Calculated properties

[r2SCAN meta-GGA] CsCo2S3 [Cmcm]: largest local moment = 2.14 μB, saturation magnetization = 0.00 T, magnitude of the spin polarisation of the Fermi-level density of states = 0.0 %, FM stabilisation energy against the most favourable competing order = -102 meV per magnetic atom
[r2SCAN meta-GGA] tetragonal MnS (manganous sulfide) [No. 129]: largest local moment = 3.99 μB, saturation magnetization = 0.00 T, FM stabilisation energy against the most favourable competing order = -373.7 meV per magnetic atom [lab value: MnS (α, Fm-3m): ordered moment 5 μB (for Mn, low temperature, neutron diffraction)]
[r2SCAN meta-GGA] orthorhombic MnMgS₂ [No. 17]: largest local moment = 4.32 μB, saturation magnetization = 0.00 T, FM stabilisation energy against the most favourable competing order = -112 meV per magnetic atom
[r2SCAN meta-GGA] orthorhombic CuMn₂O₆H [No. 31]: largest local moment = 2.39 μB, saturation magnetization = 0.00 T, FM stabilisation energy against the most favourable competing order = -85 meV per magnetic atom
[r²SCAN+U] monoclinic CoSr₃O₄ [No. 15] (remark: the magnetic order is undecided): largest local moment = 2.31 μB, saturation magnetization = 0.28 T, FM stabilisation energy against the most favourable competing order = 0.0 meV per magnetic atom
[r²SCAN+U] monoclinic MoTi₂NaO₆ [No. 8]: largest local moment = 1.65 μB, saturation magnetization = 0.26 T, FM stabilisation energy against the most favourable competing order = 0.0 meV per magnetic atom
[r²SCAN+U] triclinic W₉Fe₂Cs₃O₃₀ [No. 1] (remark: the magnetic order is undecided): largest local moment = 3.25 μB, saturation magnetization = 0.02 T, FM stabilisation energy against the most favourable competing order = -5 meV per magnetic atom
[r²SCAN+rVV10] triclinic cupric tungstate: largest local moment = 0.68 μB, saturation magnetization = 0.00 T, FM stabilisation energy against the most favourable competing order = -15 meV per magnetic atom [lab value: ordered moment 0.67 μB (for Cu)]
[r2SCAN meta-GGA] rhombohedral SnPtNi₄Mn₄ [No. 166]: largest local moment = 3.83 μB, saturation magnetization = 0.00 T, magnitude of the spin polarisation of the Fermi-level density of states = 0.0 %, FM stabilisation energy against the most favourable competing order = -7 meV per magnetic atom
[DFT (PBE)] tetragonal Ce₄La₃O₁₀Te₂ [No. 107]: largest local moment = 0.39 μB, saturation magnetization = 0.03 T, magnitude of the spin polarisation of the Fermi-level density of states = 99 %, FM stabilisation energy against the most favourable competing order = 0.0 meV per magnetic atom
[r2SCAN meta-GGA] tetragonal SnMnBa [No. 129]: largest local moment = 4.30 μB, saturation magnetization = 0.00 T, magnitude of the spin polarisation of the Fermi-level density of states = 0.0 %, FM stabilisation energy against the most favourable competing order = -144 meV per magnetic atom
[r2SCAN meta-GGA] Mn3GeB [Pm-3m]: largest local moment = 3.25 μB, saturation magnetization = 1.79 T, magnitude of the spin polarisation of the Fermi-level density of states = 6 %, FM stabilisation energy against the most favourable competing order = 93 meV per magnetic atom